La1 Zn1 (space group Cmcm) was studied in DFT (r2SCAN), where its formation energy from the elements equals -0.29 eV per atom. Experimentally, La1 Zn1 (Pm-3m) has a formation enthalpy of -59.99 kJ/mol (powder, 298 K, solution calorimetry in liquid tin).
barium disilicate (space group Cmc2_1) was studied in DFT (PBE), where its net magnetization equals 0.00 μB/atom.
Lu3Co8Zn (space group R-3m) was studied in DFT (r2SCAN), where its mass density equals 10.37 g/cm³, its cohesive energy (E_coh) equals 4.52 eV per atom and its density of states at the Fermi energy equals 0.94 per eV per atom.
Ba3 O12 Os2 Zr2 (space group P-4m2) was studied in DFT (r2SCAN), where its mass density equals 7.22 g/cm³, its decomposition energy ΔEd (compound minus competing phases) equals 23 meV atom⁻¹ and its cohesive energy (E_coh) equals 6.25 eV per atom.
Within r2SCAN+rVV10, Se7 W2 (space group P3m1) is found to have a net magnetization of 0.00 μB/atom.
Fe5TiS8 (space group R-3m) was studied in DFT (r2SCAN), where its formation energy from the elements equals -0.72 eV per atom.
C1 Gd2 I1 (space group R-3m) was studied in DFT (r2SCAN), where its bulk modulus equals 66 GPa.
Mn3Co20B6 (space group Fm-3m) was studied in DFT (r2SCAN), where its cell volume per atom equals 9.8 Å3/atom.
Hf3Ni3Sb4 (space group I-43d) was studied in r2SCAN+rVV10, where its mass density equals 10.88 g/cm³, its decomposition energy ΔEd (compound minus competing phases) equals 26 meV atom⁻¹ and its cohesive energy (E_coh) equals 5.23 eV per atom.
RbEuHf2O6 (space group P-31m) was studied in DFT (r2SCAN), where its cell volume per atom equals 19.7 Å3/atom.
Within r2SCAN+D4, I4 Li2 Te1 (space group Cmcm) is found to have a net magnetization of 0.00 μB/atom.
Within r2SCAN+rVV10, Br3 F1 K2 Pd1 (space group Amm2) is found to have a mass density of 3.89 g/cm³, a decomposition energy ΔEd (compound minus competing phases) of 14 meV atom⁻¹ and a cohesive energy (E_coh) of 3.24 eV per atom.